First-principles data

compound & space group & case & functional & calculated bandgap [eV] & experiment \\
\hline
orthorhombic CsOsNO3(010) & Pnma & 7.3 Å film & r²SCAN+D3(BJ)-ATM & 3.44 & - \\
Co4CN & Fdd2 & - & LAK & 0.00 & - \\
tetragonal IrCoPtAl(110) & P4mm & 3.9 Å film & HSE06 hybrid DFT & 0.00 & - \\
γ′-GaSe & R-3m & nanosheet, 3 layers & r²SCAN+rVV10 & 1.65 & GaSe (P-6m2): optical gap 2.4 eV (film, 2 layers, photoluminescence) \\